compound & symmetry & system & theory & remark & top optical phonon [cm-1] & experiment \\
\hline
ordered Ga0.25Al0.75Sb0.5As0.5 & No. 6 & [010] axis strained uniaxially by +2% & GGA-PBEsol & without LO-TO splitting & 348 & - \\
zinc-blende AlAs & F-43m & -3% biaxial strain in the (110) plane & GGA-PBEsol & without LO-TO splitting & 373 & unstrained AlAs (zinc blende, F-43m): highest zone-centre phonon = 363 cm⁻¹ (Raman) \\
Ca2Ti2MnO8 & No. 12 & ε_biax = +1% in the (001) plane & GGA-PBEsol & without LO-TO splitting & 666 & - \\
IrNiSi2 & Pmn21 & - & SevenNet-0 (machine-learned potential) & doubtful: it relaxed to a cell whose proportions differ from the given one's by over 8%; without LO-TO splitting & 372 & - \\
InF3 & No. 167 & at a pressure of 10 GPa & PET-MAD-S 1.6 (machine-learned potential) & without LO-TO splitting & 613 & - \\
LiO & No. 189 & - & GGA-PBE & without LO-TO splitting & 861 & LiO (P63/mmc): highest zone-centre phonon = 790 cm⁻¹ (powder, Raman) \\
ordered AlP0.5As0.5 & No. 115 & [001], [110] shear strain component = +3% & GGA-PBE & without LO-TO splitting & 431 & - \\
GaInNSb & No. 123 & - & GGA-PBEsol & without LO-TO splitting & 262 & - \\
B1 LaTe & - & - & GGA-PBEsol & without LO-TO splitting & 156 & - \\
CuAu-ordered Ga2AsSb & P-4m2 & +1.2% biaxial strain in the (001) plane & MACE-MPA-0 (machine-learned potential) & without LO-TO splitting & 222 & - \\
ordered Cd0.5Hg0.5Se0.5Te0.5 & No. 160 & +3% (0001) biaxial strain, out-of-plane dimension fixed & Stillinger-Weber (force field) & without LO-TO splitting & 227 & - \\
AgRuOS & R3m & - & MACE-MPA-0 (machine-learned potential) & without LO-TO splitting & 305 & - \\